When tetragonal V₂Ru₃In in P4/mmm, no. 123 is calculated with r2SCAN+rVV10, the computed band gap is 0.00 eV.
When orthorhombic Hf₂ZrIn₃ in Cmmm, no. 65 is calculated with rev-vdW-DF2, the computed band gap is 0.00 eV.
When hexagonal Mg₃PtAl₃Ge₂ in P6̄2m, no. 189 is calculated with HISS, the computed band gap is 0.00 eV.
When rhombohedral BeCdZn₂Te₄ in R3m, no. 160 is calculated with r²SCAN, the computed band gap is 1.60 eV.
When stannite Cu₂HgSnS₄ (under biaxial strain of +0.75% in the (001) plane) is calculated with HSE06, the computed band gap is 0.77 eV. Measurements on unstrained Cu2HgSnS4 (I-42m) find a band gap of 0.9 eV (powder, diffuse reflectance).
When rhombohedral SnB₂TiO₆ in R3̄, no. 148 (under biaxial strain of -1.6% in the (112̄0) plane) is calculated with HISS, the computed band gap is 3.46 eV.
When rhombohedral niobium phosphide in R3m, no. 160 (at the lattice parameters of ZrP) is calculated with WC, the computed band gap is 0.00 eV. In experiments on unstrained NbP (I41md), the band gap is 0 eV (a metal, no gap).
When BaHOCl in P63mc (on the lattice of BaHOBr) is calculated with optB88-vdW, the computed band gap is 4.62 eV.
When rhombohedral InGa₃AsSb₃ in R3m, no. 160 ((0001) plane strained biaxially by -4.5%, remaining dimensions unchanged) is calculated with r²SCAN, the computed band gap is 0.00 eV.
When tetragonal Cs₄SSe in P4/mmm, no. 123 is calculated with PBEsol, the computed band gap is 1.91 eV.
When orthorhombic MgCd₃S₃Te in Pmn2₁, no. 31 (at the lattice parameters of MgHg₃S₃Te) is calculated with DD-PBE0, the computed band gap is 2.53 eV.
We ran M06-2X on tetragonal Li₂Be₂PBi in P4mm, no. 99 and found that its computed band gap is 2.83 eV.